DFT results

| Compound | Space group | expt. | Theory | E_form [eV atom⁻¹] |
|---|---|---|---|---|
| C2 K1 O6 Sc1 | R-3, no. 148 | - | DFT-r2SCAN | -2.3 |
| CH4S | C2/c, no. 15 | - | r2SCAN+rVV10 | -0.1 |
| Sc3Rh4P4 | Immm | - | DFT-r2SCAN | -1.3 |
| Pd1 Yb1 | Pnma, no. 62 | Pd1 Yb1 (Pm-3m): formation enthalpy -132 kJ/mol (Knudsen effusion mass loss and mass spectrometry) | DFT-r2SCAN | -0.8 |
| Ag2 Ge2 Sr1 | I4/mmm, no. 139 | - | DFT-r2SCAN | -0.4 |
| Cd2 F6 Hg1 | P42/mnm, no. 136 | - | DFT-r2SCAN | -2.1 |
| Hf1 Ni2 Y1 | P4/mmm, no. 123 | - | DFT-r2SCAN | -0.4 |
| Ga1 Nb4 S4 Se4 | F-43m, no. 216 | - | DFT-r2SCAN | -1.0 |
| Ag1 Al2 Sr1 | R3m, no. 160 | - | DFT-r2SCAN | -0.2 |
| Br8 K1 Ru1 Tl2 | P2/m, no. 10 | - | r2SCAN+rVV10 | -0.8 |
| TaNbMo2 | P4/mmm | - | DFT-r2SCAN | -0.2 |
| BaPtAsO6 | P312 | - | DFT-r2SCAN | -1.5 |
| N6 Ru2 Sr5 | C2/c, no. 15 | - | DFT-r2SCAN | -0.6 |
| C13H8BrI2NO | P-1, no. 2 | - | r2SCAN+rVV10 | 0.0 |
| copper monoxide | C2/m, no. 12 | CuO (tenorite, C2/c): formation enthalpy -156.1 kJ/mol (298.15 K) | r2SCAN+U | -0.7 |
| Cl7 Pu3 Te1 | P3m1, no. 156 | - | r2SCAN+rVV10 | -2.2 |
| Na4AgPu3S8 | R-3m | - | DFT-r2SCAN | -1.6 |
| Cu1 In1 Ir1 Mg1 | F-43m, no. 216 | - | DFT-r2SCAN | -0.2 |
| Cr3 Mn1 V6 | P21/m, no. 11 | - | DFT-r2SCAN | 0.0 |
| Fe2 N1 P2 Sr2 | C2/m, no. 12 | - | DFT-r2SCAN | -0.9 |
| Ge4 Mg1 Rh1 | I4/mcm, no. 140 | - | DFT-r2SCAN | -0.1 |
| Rb3CeNp3S8 | R-3m | - | r2SCAN+rVV10 | -2.0 |
| Mg1 Sb2 Te4 | R-3m, no. 166 | - | r2SCAN+rVV10 | -0.4 |
| one-dimensional long-period superstructure PdCu3 | P4/mmm | - | DFT-r2SCAN | -0.1 |